Computed values

According to r2SCAN, tricopper phosphide [Pm-3m, #221] has a volume of 20.4 Å3/atom. When Cu3P (P63cm) is measured, the volume is 12.48 Å³/atom (diffraction).
According to SCAN, D03-ordered triiron aluminide has a volume of 11.9 Å3/atom.